HgSnS2 [P4/mmm, #123] was studied in MACE-MPA-0 (machine-learned potential), where its formation energy equals -0.20 eV/atom.
Ga3Al2Sb5 [C2] was studied in GGA-PBE, where its formation energy equals -0.16 eV/atom.
WPt2Si3 [Pmc2_1, #26] was studied in DFT-LDA (remark: doubtful: it includes the strain energy of another functional's geometry), where its formation energy equals -0.61 eV/atom.
In2AlSbAs2 [I-4m2, #119] was studied in PET-MAD-S 1.6 (machine-learned potential), where its formation energy equals -0.37 eV/atom.
Cd5Se4Te [I-4m2, #119] was studied in PET-MAD-S 1.6 (machine-learned potential), where its formation energy equals -0.72 eV/atom.
Within SevenNet-0 (machine-learned potential), CdAg [Pm-3m] is found to have a formation energy of -0.05 eV/atom. Experimentally, it has a formation enthalpy of -18 kJ/mol.
Zr4S7Se [R3m] was studied in PET-OMat-S (machine-learned potential), where its formation energy equals -1.53 eV/atom.
PbGe2Se3 [Immm] was studied in SevenNet-l3i5 (machine-learned potential), where its formation energy equals -0.30 eV/atom.
Within DFT-LDA, CdMgW2O8 [P2] is found to have a formation energy of -2.48 eV/atom.
SnGeO2 [P4/nmm, #129] was studied in r²SCAN (remark: doubtful: it includes the strain energy of another functional's geometry), where its formation energy equals -1.19 eV/atom.
HgMg2SeTe2 [I-4m2, #119] was studied in DFT-LDA, where its formation energy equals -0.72 eV/atom.
K2Li8NbVO10 [P1, #1] was studied in GGA-PBEsol, where its formation energy equals -2.24 eV/atom.